Computed values

Calculations on C₆H₁₈Cl₄P₂Re (space group P2₁/c) with r2SCAN+rVV10 yield a volume per atom of 11 Å³ per atom. Experimentally, it has a volume of 11.84 Å³/atom (213 K, diffraction).
Calculations on SrMnInBr₅ (space group C2/c) with r2SCAN+U+rVV10 yield a volume per atom of 36 Å³ per atom.
With r²SCAN, we obtain for La₁₂ZnAl₃ (space group P4/mmm) a volume per atom of 31 Å³ per atom.
With r2SCAN+U, we obtain for BaGa₂UI₈ (space group P2/m) a volume per atom of 47 Å³ per atom.
Calculations on Ca₂Ni₇ZnAs₃ (space group I4̄m2) with r²SCAN yield a volume per atom of 15 Å³ per atom.
Calculations on Y₂Pt₈As (space group Amm2) with r²SCAN yield a volume per atom of 18 Å³ per atom.
With r²SCAN, we obtain for Ti₆ZnIn₃ (space group P2₁/m) a volume per atom of 18 Å³ per atom.
Calculations on Rb₂CdP₂O₇ (space group P2₁/c) with r²SCAN yield a volume per atom of 17 Å³ per atom.
With r²SCAN, we obtain for HoCuO₃ (space group Pbcm) a volume per atom of 12 Å³ per atom.
With r²SCAN, we obtain for MnNiAs₄ (space group P2/m) a volume per atom of 17 Å³ per atom.
Calculations on C₃H₅N₃O₅Sr (space group Ima2) with r2SCAN+rVV10 yield a volume per atom of 9 Å³ per atom.
With r²SCAN, we obtain for pyrite-type RuSe₂ a volume per atom of 18 Å³ per atom. Measurements on it find a volume of 17.42 Å³/atom (diffraction).
Calculations on Sr₂IrPtN (space group P4/mmm) with r²SCAN yield a volume per atom of 22 Å³ per atom.
Calculations on C₁₆H₁₆O₅ (space group C2) with r2SCAN+rVV10 yield a volume per atom of 8 Å³ per atom.
With r2SCAN+U, we obtain for VOF (space group P2/m) a volume per atom of 11 Å³ per atom.
With r²SCAN, we obtain for BiGa2O2(AsO4) (space group C2/c) a volume per atom of 14 Å³ per atom.
With r²SCAN, we obtain for Na2Li3IrO6 (space group C2/m) a volume per atom of 10 Å³ per atom.
With r²SCAN, we obtain for Sr₃InGaSn₂ (space group Imm2) a volume per atom of 33 Å³ per atom.
With r2SCAN+rVV10, we obtain for AgTcCl₅ (space group P1̄) a volume per atom of 26 Å³ per atom.
Calculations on Ti₅AuGa₄ (space group P4/mmm) with r²SCAN yield a volume per atom of 16 Å³ per atom.
Calculations on Sc₈P₃Te₃Se (space group R3̄m) with r²SCAN yield a volume per atom of 23 Å³ per atom.
With r²SCAN, we obtain for La₆Mg₂₃Sb (space group Fm3̄m) a volume per atom of 27 Å³ per atom. Measurements on La6Mg23Sb (Fm-3m) find a volume of 26.54 Å³/atom (298 K, diffraction).
With r²SCAN, we obtain for NiAl₁₄ (space group P4₂/mnm) a volume per atom of 16 Å³ per atom.
Calculations on Bi₂ReO₆ (space group Aea2) with r²SCAN yield a volume per atom of 13 Å³ per atom.